Simulation summary

* IrPS (space group Pca21): r2SCAN meta-GGA volume per atom 15.2 Å³/atom
* RuPdAs4 (space group Fdd2): DFT (PBEsol) volume per atom 17.5 Å³/atom
* Sr4Al6WO16 (space group I-4): r2SCAN meta-GGA volume per atom 15.8 Å³/atom; vs experiment: Sr4Al6WO16 (I-43m): volume 15.48 Å³/atom (diffraction)
* TlIBrF (space group P21/m): rev-vdW-DF2 volume per atom 31.0 Å³/atom
* trigonal diyttrium dioxide sulfide: rev-vdW-DF2 volume per atom 16.3 Å³/atom
* CuS (copper(II) sulphide) (space group F-43m): r2SCAN meta-GGA volume per atom 17.2 Å³/atom; vs experiment: CuS (P63/mmc): volume 17.01 Å³/atom (diffraction)
* Li4ZnTeO6 (space group C2): r2SCAN meta-GGA volume per atom 9.3 Å³/atom
* YTeCl (space group Pmmn): r2SCAN+D4 volume per atom 33.4 Å³/atom
* NaLi2Sb (space group I-4m2): r2SCAN meta-GGA volume per atom 20.1 Å³/atom
* Ca2(CN2)F2 (space group P21/m): PBE0 volume per atom 14.4 Å³/atom
* Cd3AsI3 (space group Pm): r2SCAN+rVV10 volume per atom 36.6 Å³/atom
* Cs2GeSbAs (space group C2/m): r2SCAN+rVV10 volume per atom 39.5 Å³/atom